| Compound | Symmetry | Case | Method | Remark | Result | expt. |
|---|---|---|---|---|---|---|
| monoclinic AgInSSe | Cc | - | DFT-PBEsol | - | formation energy -0.40 eV/atom | - |
| LiInO2 | P4/nmm | +0.75% biaxial strain in the (001) plane | PBE+D3(BJ) | doubtful | calculated band gap 1.26 eV | LiInO2 (I41/amd): optical gap 4.0 eV (from a Tauc plot, at an unstated temperature, by diffuse reflectance, on a powder) |
| InAlPAs | R3m | - | B3PW91 | - | calculated smallest direct gap 2.356 eV | - |
| tetragonal MnPtNi6 | P4/mmm | - | PW91 | - | net magnetic moment 0.76 μB/atom | - |